[AM05] beryllium cobalt oxide (BeCo3O4) (space group I-42m, #121) (remark: not the ground state): net moment = 1.08 μB per atom
[PBE+D3(BJ)] cadmium selenide (CdSe) (space group P6_3/mmc, #194): elastic Debye temperature = 168.3 K [experiment: CdSe (P63mc): Debye temperature 181 K]
[DFT-r2SCAN] Sn2C3Si3 (space group Cm, #8), +1.5% uniaxial deformation along [001]: volume = 15.4 Å³ per atom
[DFT-r2SCAN] barium hafnium tin oxide (Ba3Hf2SnO9) (space group P4/mmm, #123) (remark: doubtful: it includes the strain energy of another functional's geometry): energy of formation = -3.31 eV per atom
[DFT-PBEsol] barium lead titanium oxide (BaPbTi2O6) (space group P4/mmm, #123), fixed BaPbHf2O6 cell: calculated band gap = 1.60 eV
[revPBE] orthorhombic perovskite BaTiO3: calculated smallest direct gap = 2.487 eV [experiment: BaTiO3 (tetragonal, P4mm): smallest direct gap 3.13 eV (single crystal, 298 K, from k^2 extrapolation, optical absorption edge)]
[PBE+D3(BJ)] As2Se3 (space group C2/m, #12), -2% (100) biaxial strain: volume = 22.3 Å³ per atom [experiment: unstrained As2Se3 (C2/m): volume 23.13 Å³/atom (diffraction)]
[DFT-PBEsol] Bi4PO4I (space group C2/m, #12): lattice constant a = 12.70 Å, lattice constant b = 3.860 Å, lattice constant c = 8.145 Å, density = 9.118 g/cm³, mean distance to the nearest neighbour = 2.420 Å, β of the conventional cell = 105.3 °
[DFT-PBE] orthorhombic PtSi: density of states within about 0.2 eV of the Fermi level = 0.225 states/eV per atom, shear modulus (Hill average) = 71.05 GPa, Young's modulus (Hill average) = 187.8 GPa
[DFT-r2SCAN] D022 TaAl3 (space group I4/mmm): volume = 15.6 Å³ per atom [experiment: volume 15.75 Å³/atom (293 K, diffraction)]
[DFT-r2SCAN] TaSbO5 (space group Pmc2_1, #26): volume = 13.7 Å³ per atom
[PET-MAD-S 1.6 (machine-learned potential)] Pb2SSe (space group R-3m, #166) (remark: doubtful: it includes the strain energy of another functional's geometry): energy of formation = -0.69 eV per atom
[PET-OMat-S (machine-learned potential)] Y2Re4SnGeC2 (space group Amm2, #38): volume = 17.2 Å³ per atom
[DFT-PBEsol] Hf2Ti3NbN6 (space group C2/m), -2% biaxial strain in the (001) plane: density of states within about 0.4 eV of the Fermi level = 0.384 states/eV per atom, energy relative to the unstrained cell = 17.76 meV/atom, mean in-plane stress, positive in tension = -14.13 GPa
[DFT-PBE] Fe9Pt2Co intermetallic (space group P4/mmm, #123): net moment = 2.25 μB per atom
[revTPSS] niobium titanium oxide (NbTi3O8) (space group C2/m, #12), +2.4% uniaxial deformation along [100] (remark: doubtful): density of states within about 0.4 eV of the Fermi level = 0.335 states/eV per atom, spin polarisation near the Fermi level = 35.46 %
[PET-OMat-S (machine-learned potential)] tin germanide (SnGe) (space group P6_3mc, #186): volume = 30.1 Å³ per atom
[DFT-PBE] cubic BaFeO3 (space group Pm-3m), spins ferromagnetic: volume = 12.5 Å³ per atom [experiment: BaFeO3 (R3m): volume 13.08 Å³/atom (293 K, diffraction)]
[r2SCAN+rVV10] Sb3AsSe3 (space group R3m), +1.2% uniaxial strain along [1-100] (remark: doubtful): mean electron mass = 1.20 electron masses
[DFT-PBEsol] Sn3GeSi2N8 (space group Pm): volume = 13.6 Å³ per atom
[DFT (LDA)] Pb2TeS (space group R-3m, #166): shear modulus (Hill average) = 31.05 GPa, Young's modulus (Hill average) = 78.59 GPa, elastic constant C11 = 96.79 GPa, elastic constant C12 = 29.60 GPa, elastic constant C13 = 43.51 GPa
[revPBE+D3(BJ)] Ga2AlBAs4 (space group Pm, #6), -1.5% uniaxial deformation along [100]: calculated smallest direct gap = 0.643 eV
[DFT-PBEsol] Tl2BC2 (space group I4/mmm, #139): calculated band gap = 0.00 eV
[DFT-PBEsol] calcium hafnium tungsten sulfide (CaHf2W2S6) (space group P4/mmm, #123), at a pressure of 5 GPa: lattice constant a = 4.738 Å, lattice constant c = 8.885 Å, density = 7.966 g/cm³, mean distance to the nearest neighbour = 2.475 Å, shortest distance from Ca to its first shell of neighbours = 3.124 Å, longest distance from Ca to its first shell of neighbours = 3.351 Å
[DFT-PBEsol] CdZnSi (space group P-6m2), at 4 GPa: density of states within about 0.2 eV of the Fermi level = 0.366 states/eV per atom
[DFT-PBE] yttrium manganese selenide (Y2MnSe4) (space group Fd-3m, #227): calculated band gap = 0.61 eV
[PET-OMat-S (machine-learned potential)] RuRhAl2 intermetallic (space group P4/mmm, #123): bulk modulus = 192 GPa
[optB88-vdW] alpha-SnO (space group P4/nmm), +2.4% biaxial strain in the (001) plane, other dimensions held: lowest optical phonon at the zone centre (negative if imaginary) = 103.5 cm⁻¹
[GFN1-xTB (tight binding)] InAl2P2As (space group Imm2, #44): volume = 22.9 Å³ per atom
[DFT-PBEsol] potassium tin selenide (K2Sn2Se5) (space group C2/c, #15), +1% (010) biaxial strain: volume = 30.0 Å³ per atom
[r2SCAN+rVV10] Ge2S3Se (space group P3m1, #156) (remark: doubtful: it includes the strain energy of another functional's geometry): energy of formation = -0.28 eV per atom
[MACE-MPA-0 (machine-learned potential)] B2 NiAl (space group Pm-3m), +1.2% uniaxial strain along [001]: volume = 12.0 Å³ per atom [experiment: unstrained NiAl (Pm-3m): volume 11.96 Å³/atom (diffraction)]